Computed values

* CoAg3Sn4 [No. 164]: r²SCAN bulk modulus 81 GPa
* Cd7HgSeTe7 [Pmm2]: SevenNet-0 (machine-learned potential) bulk modulus 35 GPa
* MgIn3 [No. 221]: GGA-PBEsol bulk modulus 45 GPa
* TlLuTe2 [No. 194]: GGA-PBEsol bulk modulus 37 GPa
* BaLa2Cu [No. 166]: GGA-PBEsol bulk modulus 18 GPa
* ZrS2 [No. 166]: rev-vdW-DF2 bulk modulus 36 GPa; vs measured: ZrS2 (P-3m1): bulk modulus 32.7 GPa (powder, synchrotron XRD without pressure medium)
* In2Ga2PSb3 [P-4m2]: r²SCAN bulk modulus 53 GPa
* B5Al2As3Sb4 [No. 160]: PET-OMAD-S (machine-learned potential) bulk modulus 83 GPa
* Ni3AuCu2Sb2 [No. 38]: MACE-MPA-0 (machine-learned potential) bulk modulus 112 GPa
* Re3Fe3Ga2 [No. 47]: MACE-MPA-0 (machine-learned potential) bulk modulus 215 GPa
* CaTiIrAl [No. 111]: PET-OMAD-S (machine-learned potential) bulk modulus 117 GPa
* Sc3As2Se [P-3m1]: r²SCAN bulk modulus 89 GPa
* Ag8InSn2 [No. 12]: GGA-PBEsol bulk modulus 96 GPa
* Sc3HfCo4 [No. 47]: MACE-MPA-0 (machine-learned potential) bulk modulus 126 GPa
* Au5NiSb [P4/mmm]: GGA-PBEsol bulk modulus 131 GPa
* Ca2LaLuCu2Se6 [No. 6]: SevenNet-l3i5 (machine-learned potential) bulk modulus 48 GPa